Simulation summary

Task: estimate the DFT-r2SCAN result for C$_{2}$SiGe$_{5}$ (space group Pm, monoclinic).
Answer: average volume per atom 16.6 Å3/atom

Q: What does DFT-HSE06 give for Ag$_{2}$RbCsS$_{6}$ (space group C2, monoclinic)?
A: The average volume per atom is 30.4 Å3/atom.

Task: estimate the PET-OMat-S (machine-learned potential) result for CoAl$_{4}$ (space group C2/m, monoclinic).
Answer: average volume per atom 15.0 Å3/atom

Q: What does DFT-PBEsol give for L10 RhTi?
A: The average volume per atom is 14.5 Å3/atom.
Experiment gives RhTi (P4/mmm) a volume of 14.95 Å³/atom (diffraction).